DFT results

Q: What does GW (G0W0 from PBE) give for ordered Hf₀.₇₅Ti₀.₂₅O₂ (P4̄m2)?
A: The calculated minimum direct band gap is 4.021 eV.

Measurements on unstrained Si3N4 (cubic spinel, Fd-3m) find a band gap of 4.8 eV (powder, soft X-ray absorption and emission spectroscopy).
Q: What does PBE give for willemite-II silicon nitride ((111) biaxial strain, ε = +1%)?
A: The calculated minimum direct band gap is 4.029 eV.